r2SCAN predicts that copper iron diselenide (P-42m, #111) has a spin moment of Fe of 3.29 μB.
vdW-DF3-opt2 gives antifluorite Na2Se (Fm-3m) an energy of formation of -1.08 eV/atom. Measurements on it find a formation enthalpy of -342 kJ/mol (298 K, thermochemical tables).
PBEsol with ACBN0's U's gives AgPd(IO3)3 (P-1) (on the r2SCAN structure) a calculated band gap of 1.78 eV.
HSE06+D3 gives Ba9SrTi10O30 (P4, #75) a lattice constant a of 8.776 Å and a lattice constant c of 7.980 Å.
r2SCAN gives α-quartz germanium oxide (P3_121, #152) an energy of formation of -1.76 eV/atom. Experiment gives it a formation enthalpy of -551 kJ/mol (hexagonal, 298 K).
PBE+D3 gives D022 TaPd3 (I4/mmm) a volume of 15.0 Å³/atom. In the lab, it shows a volume of 15.01 Å³/atom (diffraction).
r²SCAN+D3 gives kamiokite (Fe2Mo3O8) (remark: D3 may have made this false) a volume of 10.9 Å³/atom. When Fe2Mo3O8 (P63mc) is measured, the volume is 11.16 Å³/atom (diffraction).
MS2 gives BaMn2P2 (I4/mmm, #139) a longitudinal speed of sound of 4.62 km/s, a transverse speed of sound of 2.76 km/s and a Debye temperature of 330 K. When it is measured, the Debye temperature is 348 K (ThCr2Si2-type tetragonal, single crystal, calorimetric, low-temperature heat capacity).
rVV10 gives dicalcium cuprate (Immm, #71) a lattice constant a of 3.272 Å, a lattice constant b of 3.832 Å and a lattice constant c of 12.230 Å. Experimentally, it has a = 3.259, b = 3.779, c = 12.239 Å (diffraction, on the paper's own axes).
HSEsol gives 2H-molybdenum(IV) selenide an electronic permittivity of 11.9. In the lab, MoSe2 (P63/mmc) shows an electronic permittivity of 17.1 (2H, in the basal plane, infrared reflectivity).
vdW-DF3-opt2 predicts that CuMnO2 (C2/m, #12) (remark: in its own antiferromagnetic order) has a net moment of 0.00 μB/atom.
LDA gives LiIn (Fd-3m) a volume of 18.5 Å³/atom. Experimentally, it has a volume of 19.53 Å³/atom (diffraction).
BEEF-vdW gives cattierite (cobalt disulphide) a net moment of 0.33 μB/atom. In experiments on it, the saturation moment per atom is 0.28 μB (ground state).
PET-OMat (a learned potential that was trained on PBE), at its own relaxed structure and not DFT's predicts that Fe2P-type Pt2Ge has an energy of formation of -0.35 eV/atom.
revPBE+D3 predicts that chalcopyrite copper gallium ditelluride has a volume of 26.6 Å³/atom.
PET-OMat (a learned potential that was trained on PBE), at its own relaxed structure and not DFT's predicts that C15 Laves phase CeIr2 has a volume of 18.4 Å³/atom.
PBE predicts that Be2SiO4 (R-3) has an electronic permittivity of 2.88.
vdW-DF-cx predicts that BaV2O6·H2O (P2_12_12_1, #19) has a calculated least direct gap of 3.15 eV.
vdW-DF3-opt2 predicts that CsInTe2 (C2/c, #15) has an energy of formation of -0.72 eV/atom.
revTPSS gives CrB-type yttrium monosilicide (Cmcm, #63) a lattice constant a of 4.251 Å, a lattice constant b of 10.507 Å and a lattice constant c of 3.821 Å. When it is measured, a = 4.251, b = 10.526, c = 3.826 Å (on the paper's own axes).
RPBE gives marcasite-type ruthenium diantimonide (Pnnm, #58) a volume of 22.3 Å³/atom. In experiments on RuSb2 (Pnnm), the volume is 21.05 Å³/atom (diffraction).
MACE-MPA-0 (a learned potential that was trained on PBE), at its own relaxed structure and not DFT's gives TaNi3 (P21/m) an energy of formation of -0.36 eV/atom.
HSEsol predicts that Yb2CdS4 (Fd-3m, #227) (remark: in its own antiferromagnetic order) has a net moment of 0.00 μB/atom.
B3LYP gives Rb(H2SeO3)(HSeO3) (P212121) a lattice constant a of 6.109 Å, a lattice constant b of 6.625 Å and a lattice constant c of 18.287 Å. In the lab, Rb(H2SeO3)(HSeO3) (P212121) shows a = 5.919, b = 6.252, c = 17.951 Å (diffraction, on the paper's own axes).
BLYP gives transjordanite (dinickel phosphide) a spin moment of Ni of 0.00 μB.
BLYP gives scheelite-type CaMoO4 (I41/a) (remark: of the electrons alone, at long wavelengths) a refractive index of 1.94 and a birefringence of 0.00102. Experiment gives it a refractive index of 1.97 (powellite, at 589 nm, single listed index) and a size of the birefringence of 0.011 (powellite, at 589 nm).
revPBE+D3 gives BaCuSF (P4/nmm) a volume of 18.5 Å³/atom.
r²SCANh gives spinel mercury chromium selenide a calculated band gap of 0.54 eV. In the lab, it shows an optical gap of 0.84 eV (spinel, 298 K).
MS2 gives filled skutterudite LaFe4Sb12 a net moment of 0.06 μB/atom.
r²SCAN+D4 gives chalcopyrite cadmium silicon diarsenide a static permittivity of 13.7.
r²SCAN+rVV10 gives CsNbB2O6 (Pmn2_1, #31) a volume of 14.5 Å³/atom. Measurements on it find a volume of 14.58 Å³/atom (diffraction).
PET-MAD, Reuss's bound at 300 K, on a structure that the potential relaxed and DFT didn't predicts that α-moly disilicide (I4/mmm, #139) has a bulk modulus of 181 GPa. Experiment gives MoSi2 (I4/mmm) a bulk modulus of 188.7 GPa (tetragonal, 298 K, sample density 5.966 g/cm3, about 95% dense).